With DFT-PBEsol, we obtain for Sn2SSe [R-3m] (on the lattice of Pb2SSe) (remark: without LO-TO splitting) a top optical phonon of 164 cm⁻¹.
In experiments on unstrained GaN (P63mc), the highest zone-centre phonon is 692 cm⁻¹ (300 K, inelastic x-ray scattering). Calculations on wurtzite GaN [P63mc] (+1% uniaxial strain along [1-100]) with GFN1-xTB (tight binding) (remark: without LO-TO splitting) yield a top optical phonon of 460 cm⁻¹.
With MACE-MPA-0 (machine-learned potential), we obtain for MgVO2S [P4/mmm] (remark: without LO-TO splitting) a top optical phonon of 528 cm⁻¹.
Calculations on In2PAs [P-4m2] (at 4 GPa) with GFN1-xTB (tight binding) (remark: without LO-TO splitting) yield a top optical phonon of 363 cm⁻¹.
Calculations on PbSi3C2Ge2 [Pmm2] with GFN1-xTB (tight binding) (remark: without LO-TO splitting) yield a top optical phonon of 832 cm⁻¹.
Calculations on Mg3As2 (magnesium arsenide) [Pn-3m] with DFT-PBE (remark: without LO-TO splitting) yield a top optical phonon of 349 cm⁻¹.
With PET-MAD-S 1.6 (machine-learned potential), we obtain for tungsten molybdenum oxide (WMoO5) [I4mm] (remark: without LO-TO splitting) a top optical phonon of 916 cm⁻¹.
As measured, SiC (3-layer polytype, F-43m) has a highest zone-centre phonon of 795 cm⁻¹ (Raman). Calculations on 2H-silicon carbide (wurtzite starting geometry) with DFT-PBEsol (remark: without LO-TO splitting) yield a top optical phonon of 826 cm⁻¹.